DFT results

When Sn4Pb2STe5 (P3m1) is calculated with TASK, the computed minimum vertical band gap is 0.744 eV.
When ordered Hg₀.₄Zn₀.₆Se₀.₆Te₀.₄ (Cm, no. 8) is calculated with TASK, the computed minimum vertical band gap is 1.025 eV.
We ran DFT-LDA on Ba1 La1 O6 Sr1 Ta1 (Cm, no. 8) and found that its computed minimum vertical band gap is 3.811 eV.
When ordered CuAl₀.₅Ga₀.₅O₂ (R3̄m, no. 166) is calculated with r2SCAN meta-GGA, the computed minimum vertical band gap is 2.647 eV.
We ran M06-2X on ordered Ga₀.₁₂₅Al₀.₈₇₅P₀.₂₅As₀.₇₅ (Pm, no. 6) (-1% biaxial strain in the (100) plane) and found that its computed minimum vertical band gap is 4.243 eV.
When F2 H2 Sn1 (C2/c, no. 15) is calculated with DD-RSH-CAM, the computed minimum vertical band gap is 8.755 eV.
We ran HSE06+D3 on C₁₃H₁₀N₄Te₅ (C2, no. 5) (-0.75% biaxial strain in the (010) plane) and found that its computed minimum vertical band gap is 2.068 eV.
When Po1 Se2 (R3̄m, no. 166) (+3% uniaxial strain along [1-100]) is calculated with rev-vdW-DF2 (remark: doubtful: the gap is so narrow that the bands may be crossed or inverted), the computed minimum vertical band gap is 0.089 eV.
When Au2N2C2SO (Pm) (on the lattice of Ag2N2C2SO) is calculated with DSH, the computed minimum vertical band gap is 4.231 eV.
When Mg3Zn3Se5Te (P3m1) is calculated with HSE06 hybrid DFT, the computed minimum vertical band gap is 1.864 eV and the median energy of optical transitions is 6.486 eV.
We ran r2SCAN meta-GGA on lutetium aluminum oxide (Lu₃AlO₆) (Cmc2₁, no. 36) (+2.4% biaxial strain in the (100) plane) and found that its computed minimum vertical band gap is 4.678 eV.
In experiments on Cd0.5Zn0.5Se (alloy, F-43m), the band gap is 2.1 eV (experimental value quoted from Adachi's 2009 compilation). When ordered Cd₀.₅Zn₀.₅Se (P3m1, no. 156) is calculated with GW (G0W0 from PBE), the computed minimum vertical band gap is 1.577 eV.
We ran HSE06 hybrid DFT on ordered AgAl₀.₅In₀.₅O₂ (P2/m, no. 10) and found that its computed minimum vertical band gap is 2.248 eV.
We ran CAM-B3LYP on C4 O4 Ru1 (Ibam, no. 72) and found that its computed minimum vertical band gap is 5.818 eV.
When potassium cadmium fluoride (KCd₂F₅) (Immm, no. 71) is calculated with HSE06 hybrid DFT, the computed minimum vertical band gap is 5.757 eV.
We ran HSE06 hybrid DFT on Li4HF3 (Pm-3m) (+0.75% uniaxial strain along [111]) and found that its computed minimum vertical band gap is 8.590 eV, its E_strain is 0.105 meV/atom and its σ (uniaxial, tension positive) is 1.047 GPa.